Calculated properties

1. PbHfMoO6 (F-43m): PBE0@PBE computed lowest direct band-gap energy E$_{dir}$ 3.738 eV
2. KBaI$_3$ (R$\bar{3}$): DFT (r2SCAN) computed band gap 4.74 eV
3. rutile hafnium(IV) oxide, uniaxially strained by +3.6% along [100], zero transverse strain: DFT-PBEsol lowest zone-center optical phonon frequency (negative if imaginary) 94.96 cm⁻¹, ε$_∞$ (isotropic average) 4.713; vs measured: unstrained HfO2 (phase not stated): electronic permittivity 4 (refractive index squared)
4. Zn$_3$Cu$_5$O$_8$ (P4mm): r2SCAN+rVV10 (remark: doubtful) mean density of states in a window of roughly ±0.4 eV centred on E$_F$ 0.329 states/eV per atom, spin polarisation in the vicinity of the Fermi level -12.87 %
5. Pb2TiCrO6 (P4/mmm): PET-OMat-S (machine-learned potential) Hill shear modulus 70.95 GPa, Hill Young's modulus E$_H$ 184.9 GPa, elastic stiffness c11 217.2 GPa, elastic stiffness c12 131.4 GPa, elastic stiffness c13 121.2 GPa, elastic stiffness c33 224.0 GPa
6. W$_2$Mo$_2$S$_7$Se (P3m1), at p = 0.5 GPa: r2SCAN+D3(BJ) lattice constant a 3.181 Å, lattice constant c 24.69 Å, crystal density 6.624 g/cm³, average nearest-neighbor distance 2.412 Å, d$_{min}$(S–first shell) 2.400 Å, longest S–X distance (X = first-shell neighbor) 2.407 Å
7. SnSiGe$_2$ (R3m), uniaxially strained by -1.2% along [0001]: DFT-PBEsol volume 24.6 Å³/atom
8. TaW2SnSe3S5 (P3m1): rev-vdW-DF2 (remark: doubtful: the result may owe much to the strain of another method's geometry) mean density of states in a window of roughly ±0.4 eV centred on E$_F$ 0.327 states/eV per atom
9. Ag$_2$GaAlTe$_4$ (I$\bar{4}$): DFT-PBEsol electron effective mass 0.08 mₑ
10. NbW$_2$MoS$_8$ (P$\bar{6}$m2): GFN1-xTB (tight binding) volume 17.0 Å³/atom
11. platinum disulphide (P$\bar{3}$m1), uniaxially strained by -1% along [11$\bar{2}$0]: MACE-MPA-0+D3(BJ) (machine-learned potential) (remark: doubtful: it relaxed to a cell whose proportions differ from the given one's by over 8%) lowest zone-center optical phonon frequency (negative if imaginary) 277.3 cm⁻¹
12. MnFePtNi (P4mm), -2.4% isotropic strain within the (110) plane: DFT-PBEsol ε$_⊥$ (normal to the (110) plane) 2.659 %
13. TiGeO$_4$ (Cmmm), at the lattice parameters of SiGeO$_4$: DFT-PBE average nearest-neighbor distance 1.836 Å, average distance from the Ti site to its 6 nearest neighbors 1.879 Å
14. Cd$_3$Ga$_2$O$_6$ (R3m): mBJ directionally averaged hole effective mass (harmonic mean) 2.133 mₑ
15. GaInO$_3$ (R3m): DFT-PBEsol electron effective mass 0.12 mₑ
16. carbon dioxide (Ima2): DFT-PBEsol heat of formation -0.98 eV per atom
17. Sr$_2$CaCr$_2$O$_6$ (I4/mmm): PBE+U heat of formation -2.79 eV per atom
18. beryllium monoxide (F$\bar{4}$3m), -0.8% isotropic strain within the (111) plane: DFT-PBE E$_{strained}$ − E$_{unstrained}$ 1.678 meV atom⁻¹, mean in-plane stress σ$_∥$ (positive = tensile) -4.448 GPa
19. In2GeSiO7 (Pm): SevenNet-0 (machine-learned potential) heat of formation -1.90 eV per atom
20. BaAl$_2$SnO$_6$ (P4/mmm): rigid-ion Morse (force field) volume 10.7 Å³/atom
21. NiCuAl (Pmmm): DFT-PBEsol heat of formation 0.10 eV per atom
22. Bi$_2$Te$_2$S (R$\bar{3}$m), +3.6% isotropic strain within the (0001) plane: PBEsol+D3(BJ) volume 30.3 Å³/atom; vs measured: unstrained Bi2Te2S (R-3m): volume 32.29 Å³/atom (diffraction)
23. molybdenum (I4/mmm): MACE-MPA-0 (machine-learned potential) maximum zone-centre vibrational frequency of the computational cell 203.0 cm⁻¹
24. HfTiN (Cmmm): vdW-DF-cx (remark: doubtful: it includes the strain energy of another functional's geometry) heat of formation -1.56 eV per atom